DFT results

## CdCrF6 (R-3)
r2SCAN+U results
cell volume per atom: 13.3 Å³ per atom
experiment: volume 13.42 Å³/atom (diffraction)